Computed values

When β-Si3N4 (under biaxial strain of +1.5% in the (0001) plane, other dimensions fixed) is calculated with GFN1-xTB (tight binding), the effective mass of electrons is 1.25 m_0. Measurements on Si3N4 (amorphous) find an electron mass of 0.5 m_e (film, approximate value).
When cubic double perovskite Sr2CdWO6 is calculated with revTPSS, the effective mass of electrons is 2.02 m_0.
We ran DFT (PBE) on B1 MgS (sheared by +1.8% between the [001] and [110] axes) (remark: doubtful) and found that its effective mass of electrons is 0.34 m_0.
When PbGeCSe (R3m) (at 2 GPa) is calculated with r2SCAN meta-GGA, the effective mass of electrons is 0.36 m_0.
When As3 Ga2 In4 P3 (Cm) (under biaxial strain of -0.5% in the (001) plane) is calculated with optB86b-vdW (remark: doubtful: the gap is so narrow that the bands may be inverted), the effective mass of electrons is 0.02 m_0.
When Ag2 Ge1 S4 Zn1 (I-42m) is calculated with r2SCAN meta-GGA, the effective mass of electrons is 0.18 m_0.
When Al2 Ga1 N4 Sc1 (Pm) is calculated with DFT (PBE), the effective mass of electrons is 0.31 m_0.
When Al1 Ga1 N1 P1 (Cm) (under biaxial strain of -3% in the (010) plane) is calculated with DFT-LDA, the effective mass of electrons is 0.20 m_0.
We ran DFT (PBEsol) on tetragonal WO3 (P4/ncc) (-1.5% uniaxial strain along [110]) (remark: doubtful) and found that its effective mass of electrons is 0.27 m_0. In the lab, unstrained WO3 (P21/c) shows an electron mass of 0.9 m_e (298 K, approximate value).
We ran r2SCAN meta-GGA on ordered AlAs0.875Sb0.125 (Pm) (uniaxial strain ∥ [010]: +2.4%, transverse dimensions constant) and found that its effective mass of electrons is 0.31 m_0.
We ran DFT (PBE) on O4 Si1 Ti1 (F-43m) and found that its effective mass of electrons is 3.79 m_0.
We ran r2SCAN meta-GGA on W4S5Se3 (Pm) (remark: doubtful) and found that its effective mass of electrons is 0.76 m_0.
We ran DFT-LDA on marcasite FeS2 (Pnnm) and found that its effective mass of electrons is 1.42 m_0.
We ran GFN1-xTB (tight binding) on Mo4SSe7 (Cm) (+0.8% uniaxial strain along [010]) (remark: doubtful: it relaxed to a cell whose proportions differ from the given one's by over 8%) and found that its effective mass of electrons is 1.01 m_0.
We ran DFT (PBEsol) on Na2Li3F5 (I4/mmm) (+1.5% biaxial strain in the (001) plane) and found that its effective mass of electrons is 0.78 m_0.
We ran PBEsol+U on Mg4 O8 Si1 Ti1 (F-43m) (remark: doubtful) and found that its effective mass of electrons is 1.02 m_0.
We ran DFT (PBEsol) on KBaZrNbO6 (F-43m) (-0.8% biaxial strain in the (001) plane) and found that its effective mass of electrons is 0.47 m_0.
When alpha-CsSO2F (under biaxial strain of -2% in the (001) plane) is calculated with DFT (PBEsol) (remark: doubtful), the effective mass of electrons is 3.22 m_0.
We ran r2SCAN meta-GGA on Ca2ScNbO6 (P4/mmm) (remark: doubtful) and found that its effective mass of electrons is 0.45 m_0.
We ran DFT (PBE) on C1 Ca1 N2 (R-3m) (sheared by +1.5% between the [0001] and [1-100] axes) and found that its effective mass of electrons is 0.62 m_0.
When Cd4 Mg1 S6 Zn1 (P3m1) (under biaxial strain of -1.2% in the (10-10) plane) is calculated with vdW-DF2, the effective mass of electrons is 0.16 m_0.
We ran PBE+D3(BJ) on Br1 Cl1 Li1 Na1 (R3m) (ε_[0001] = -2.25%, uniaxial) and found that its effective mass of electrons is 0.39 m_0.
We ran LAK on WZ InP and found that its effective mass of electrons is 0.10 m_0. When InP (P63mc) is measured, the electron mass is 0.078 m_e (nanostructure, along c, magneto-photoluminescence up to 29 T).
We ran DFT-LDA on Cd1 Hg1 Se4 Zn2 (P3m1) (in the CdHgZn2S4 lattice) and found that its effective mass of electrons is 0.06 m_0.